Simulation summary

Q: What does r2SCAN+rVV10 give for YPtBi in F-43m?
A: The V/N is 25 Å^3/atom.

Task: estimate the r²SCAN result for Lu3Ta2N5 in No. 166.
Answer: V/N 12 Å^3/atom

Task: estimate the r²SCAN result for Rb2AsP2 in No. 69.
Answer: V/N 33 Å^3/atom

Task: estimate the r²SCAN result for Ni3InSnS2 in No. 166.
Answer: V/N 16 Å^3/atom

Task: estimate the GGA-PBEsol result for LiAsP2O7 in No. 4.
Answer: V/N 13 Å^3/atom

Q: What does r²SCAN give for V2BeC2 in No. 164?
A: The V/N is 9 Å^3/atom.

Task: estimate the optB88-vdW result for Sr3AsP in No. 148.
Answer: V/N 36 Å^3/atom

Task: estimate the r²SCAN result for BaSr2Br5Cl in Pm.
Answer: V/N 31 Å^3/atom

Task: estimate the r²SCAN result for RbAu3 in P-62m.
Answer: V/N 30 Å^3/atom

Task: estimate the r2SCAN+rVV10 result for dizirconium silicide (Zr2Si) in No. 140.
Answer: V/N 19 Å^3/atom
As measured, it has a volume of 19.39 Å³/atom (diffraction).

Q: What does r²SCAN give for Sr6NiGe in No. 156?
A: The V/N is 44 Å^3/atom.

Q: What does HSE06+D3 give for Bi3TeCl7 in No. 156?
A: The V/N is 31 Å^3/atom.